In experiments on unstrained Cs2LiInCl6 (R-3m), the volume is 28.02 Å³/atom (diffraction). HSE06 gives Cs2LiInCl6 [P-3m1, trigonal] (uniaxial [1-100] strain of +0.75%) a mean atomic volume of 30.3 Å^3/atom.
r²SCANh predicts that Li2ScTlS2Se2 [P1, triclinic] has a calculated band gap of 2.49 eV.
HSE06 predicts that In2GaAuO6 [P-1] has a minimum optical phonon frequency ω_min at the Γ point (imaginary modes negative) of 87.91 cm^-1.
HSE06+BSE gives BaLa2SnO6 [R3, rhombohedral] (remark: doubtful) an electron–hole binding energy of the lowest direct excitonic state of 0.491 eV and a refractive index at 589 nm including excitonic effects of 2.077.
r²SCAN gives rock-salt zirconium(III) nitride (under +4.5% shear between [001] and [110]) (remark: doubtful) an elastic strain energy of 8.656 meV per atom.
evGW0@r²SCAN gives AsF4 [P1, triclinic] (at 3 GPa) a calculated smallest direct gap of 9.026 eV.
PBEsol predicts that Al3BN2As2 [Cm, monoclinic] has an average DOS within approximately ±0.2 eV of the Fermi level of 0.059 states/eV per atom, a shear modulus (VRH average) of 62.96 GPa, an E_Hill of 161.3 GPa, a Poisson's ratio (Hill) of 0.281, a polycrystalline longitudinal elastic wave velocity vl of 7.164 km/s and a vt (polycrystal) of 3.955 km/s.
PBEsol+DMFT gives Mn2FeAl [P4/mmm, tetragonal] a maximum long-time d-shell magnetic moment in the paramagnetic phase of 1.880 μB and a largest instantaneous d-shell moment m_inst of 2.615 μB.
r²SCAN gives CsPbAlCl6 [P312] a calculated smallest direct gap of 4.577 eV.
LAK predicts that SrPdSb [P-6m2, hexagonal] (uniaxial [1-100] strain of +2%) has an average DOS within approximately ±0.2 eV of the Fermi level of 0.515 states/eV per atom, an avg. Fermi velocity vF of 5.934 10⁵ m/s, an elastic strain energy of 2.884 meV per atom and a σ (uniaxial, tension positive) of 1.692 GPa.
In experiments on Sr (Fm-3m), the Young's modulus is 15.69 GPa (polycrystal, 298 K). In experiments on Sr (fcc, Fm-3m), the shear modulus is 6.08 GPa (298 K, annealed). In experiments on Sr (α (A1), Fm-3m), the Poisson's ratio is 0.28 (298 K). PET-OMAD-S (machine-learned potential) gives bcc strontium a shear modulus (VRH average) of 8.05 GPa, an E_Hill of 19.63 GPa, an energy relative to fcc of 5.16 meV per atom and a Poisson's ratio (Hill) of 0.218.
rVV10 predicts that TiZrSnSe6 [R3, rhombohedral] has a minimum optical phonon frequency ω_min at the Γ point (imaginary modes negative) of 38.43 cm^-1.
PBEsol predicts that TiBiSe2 [P-6m2, hexagonal] has a ΔEf of -0.82 eV atom⁻¹.
r²SCAN predicts that BaB2SnO6 [R-3] has a unit cell dimension a of 5.040 Å, a length of lattice vector c of 17.62 Å, a calculated density of 4.803 g/cm^3, an average distance from each atom to its closest neighbor of 1.578 Å, a shortest bond length from Sn to its first coordination sphere of 2.051 Å and a longest Sn bond length in the first coordination shell of 2.051 Å.
rMS-RPBEl predicts that Ti3In2Al [P4/mmm] has a mean atomic volume of 18.2 Å^3/atom.
LDA predicts that MgMoRuIr [F-43m] has a ΔEf of -0.08 eV atom⁻¹.